[HSE] In4NAs3 (Amm2), -2.25% biaxial (001) strain at constant perpendicular cell length: computed VBM–CBM gap = 0.0 eV
[HSE06+D3(BJ)] r-BS: computed VBM–CBM gap = 2.9 eV [experimental value: band gap = 3.1 eV (rhombohedral layered r-BS, powder, 300 K, UV-visible absorption spectroscopy)]
[HSE] Cd2HgZnS4 (P-4m2), on the lattice of Cd2HgZnSe4: computed VBM–CBM gap = 1.4 eV
[PBEsol+SOC] Ir6CoFe2 (P-31m): computed VBM–CBM gap = 0.0 eV
[HSE] FeReB2 (Amm2): computed VBM–CBM gap = 0.0 eV
[HSE] Pb2RbCsSTe2 (Cm): computed VBM–CBM gap = 1.4 eV
[HSE] ZnAl2Se4 (P-42m), -0.75% uniaxial strain along [110]: computed VBM–CBM gap = 3.0 eV [experimental value: unstrained ZnAl2Se4 (I-4): band gap = 3.52 eV (13 K, optical energy gap)]
[GW (G0W0 from HSE06)] Zn4CaSe4Te (Imm2): computed VBM–CBM gap = 2.5 eV
[AM05] ordered In0.5Ga0.5N (R-3m): computed VBM–CBM gap = 0.6 eV [experimental value: In0.5Ga0.5N (alloy, wurtzite, P63mc): band gap = 1.75 eV (film, 295 K, optical absorption)]
[HSE] VTiO3 (R3c) (remark: not the ground state): computed VBM–CBM gap = 1.2 eV
[r2SCAN+SOC] Ru2TiCN2 (P-3m1): computed VBM–CBM gap = 0.0 eV
[DSH] OsC4O4 (Ibam): computed VBM–CBM gap = 4.4 eV
[HSE] WN2 (P-6m2), +2.4% biaxial strain in the (10-10) plane, other dimensions held: computed VBM–CBM gap = 1.4 eV
[optB88-vdW] scheelite-type VLuO4 (I41/a), biaxial ε_∥ = +0.5%, (110) plane: computed VBM–CBM gap = 2.5 eV [experimental value: unstrained VLuO4 (I41/amd): band gap = 3.79 eV (normal-incidence reflectance maximum)]
[r2SCAN+SOC] TaAuAl (P63/mmc): computed VBM–CBM gap = 0.0 eV
[HISS] ordered GaP0.5Sb0.5 (R3m), in the unit cell of In2PSb: computed VBM–CBM gap = 0.0 eV
[r2SCANh] stannite SnZnCu2S4, ε_[100] = +0.75%, uniaxial: computed VBM–CBM gap = 1.1 eV
[HSE] ordered Mg0.25Hg0.75Te (P-4m2): computed VBM–CBM gap = 0.6 eV
[r2SCAN+D3(BJ)] C2F6O3 (P-1): computed VBM–CBM gap = 5.5 eV
[AK13] ordered Al0.25Ga0.75P0.5Sb0.5 (C2): computed VBM–CBM gap = 1.6 eV
[HSE] Au2MoTa (Cmmm), in the unit cell of TaMoIr2: computed VBM–CBM gap = 0.0 eV
[PBEsol+SOC] NiVBaSb2 (I-4m2): computed VBM–CBM gap = 0.0 eV
[B3PW91] InCdAsS (R3m), ε_[0001] = +0.75%, uniaxial: computed VBM–CBM gap = 1.0 eV
[DD-RSH-CAM] Tl3FBr2 (Immm): computed VBM–CBM gap = 3.0 eV
[HISS] AlBNP (Pmm2), ε_[001] = -1.2%, uniaxial: computed VBM–CBM gap = 0.0 eV
[GGA-PBEsol] AlAgSiSe4 (I-4): computed VBM–CBM gap = 1.8 eV
[HSE] NbTa2VC4 (Pmmm): computed VBM–CBM gap = 0.0 eV
[r2SCAN+D3(BJ)] ZnCsSbBr6 (P312): computed VBM–CBM gap = 3.3 eV
[HSE03+SOC] Ni2LaCaAs2 (P-3m1): computed VBM–CBM gap = 0.0 eV
[r²SCAN] Zr6PdSb (Pm-3), on the lattice of Ti6PdSb: computed VBM–CBM gap = 0.0 eV
[HSE06+D3(BJ)] SnAlSe3 (P-31m), in the unit cell of InSnSe3: computed VBM–CBM gap = 0.6 eV
[HSE] V2Pt3 (I4/mmm): computed VBM–CBM gap = 0.0 eV